Calculated properties

- tetragonal ordered In0.5Al0.5P [P-4m2, No. 115], at 0.5 gigapascals: r2SCAN V/N 23 Å3/atom
- rhombohedral aluminium chloride [R-3, No. 148], at 3 gigapascals: rVV10 V/N 20 Å3/atom; vs expt.: AlCl3 (C2/m) at ambient pressure: volume = 22.09 Å³/atom (diffraction)
- rhombohedral ordered LiCdP0.5Sb0.5 [R3m, No. 160]: r2SCAN V/N 22 Å3/atom
- rhombohedral WNbC2 [R3m, No. 160]: r2SCAN V/N 11 Å3/atom
- orthorhombic Cd5BeS4Se2 [Pmm2, No. 25]: BEEF-vdW V/N 25 Å3/atom
- monoclinic LiHgBr3 [C2/m, No. 12], +0.5% isotropic strain within the (001) plane: PBEsol+D3(BJ) V/N 26 Å3/atom
- orthorhombic YAgTe2 [P2_12_12_1, No. 19]: r2SCAN V/N 30 Å3/atom
- rhombohedral silver hexafluoroantimonate [R-3, No. 148], at 3 gigapascals: PET-MAD-S 1.6 (machine-learned potential) V/N 14 Å3/atom; vs expt.: AgSbF6 (Ia-3) at ambient pressure: volume = 14.93 Å³/atom (diffraction)
- tetragonal SrFe2SiP [I4mm, No. 107]: PBEsol V/N 16 Å3/atom
- tetragonal MoNb2CN2 [I4/mmm, No. 139]: r2SCAN V/N 11 Å3/atom
- fergusonite LaNbO4 [C2/c], +2% biaxial strain in the (010) plane: r2SCAN V/N 14 Å3/atom; vs expt.: unstrained LaNbO4 (C2/c): volume = 13.85 Å³/atom (diffraction)
- orthorhombic PbMgSnTe3 [Imm2, No. 44]: r2SCAN V/N 31 Å3/atom
- cubic TaPtIn [F-43m, No. 216]: MS2 V/N 20 Å3/atom
- trigonal CdIr2Sn2 [P-3m1, No. 164], +2% isotropic strain within the (0001) plane: SCAN V/N 19 Å3/atom
- TiMnRhPb [F-43m]: vdW-DF3-opt2 V/N 15 Å3/atom
- tetragonal TaSn [I4/mmm, No. 139]: SG4 V/N 22 Å3/atom
- tetragonal PdNi2Sn [P4/mmm, No. 123]: r2SCAN V/N 14 Å3/atom
- Sr3P2 [P-3m1]: r2SCAN (remark: doubtful: it relaxed to a cell whose proportions differ from the given one's by over 8%) V/N 32 Å3/atom
- tetragonal BaMg6Al2 [P4/mmm, No. 123]: HSE06 V/N 25 Å3/atom
- orthorhombic tantala [Pmmn, No. 59], at 5 gigapascals: PBEsol V/N 14 Å3/atom; vs expt.: Ta2O5 (Pmmm) at ambient pressure: volume = 12.73 Å³/atom (diffraction)
- RaSrS2 [R-3m]: SCAN+rVV10 V/N 31 Å3/atom
- hexagonal nitrogen [P6_3/mmc, No. 194], at 1 gigapascals: r²SCAN+D3(BJ) (remark: doubtful: two programs disagree under rVV10) V/N 18 Å3/atom
- Li2PbGeSe2S2 [Fmm2]: PET-OMat-S (machine-learned potential) V/N 23 Å3/atom
- tetragonal ordered ZrSi0.5Ge0.5O4 [I-4, No. 82]: PBEsol V/N 10 Å3/atom
- hexagonal TaNbVN3 [P-6, No. 174]: SevenNet-0 (machine-learned potential) V/N 11 Å3/atom
- LaBiRuAlO6 [R3], at 12 GPa: PBEsol V/N 11 Å3/atom
- tetragonal LuTiSi [P4/nmm, No. 129]: PBEsol V/N 19 Å3/atom
- Hg2Ag3 [C2/m]: PBEsol V/N 18 Å3/atom
- orthorhombic aluminium vanadate [Cmcm, No. 63]: r2SCAN V/N 11 Å3/atom
- LuCuAl [P63/mmc]: PET-OMAD-S (machine-learned potential) V/N 18 Å3/atom
- trigonal Ta3RuN4 [P-3m1, No. 164]: r2SCAN V/N 11 Å3/atom
- rhombohedral ordered CdS0.6Se0.4 [R3m, No. 160]: r2SCAN V/N 27 Å3/atom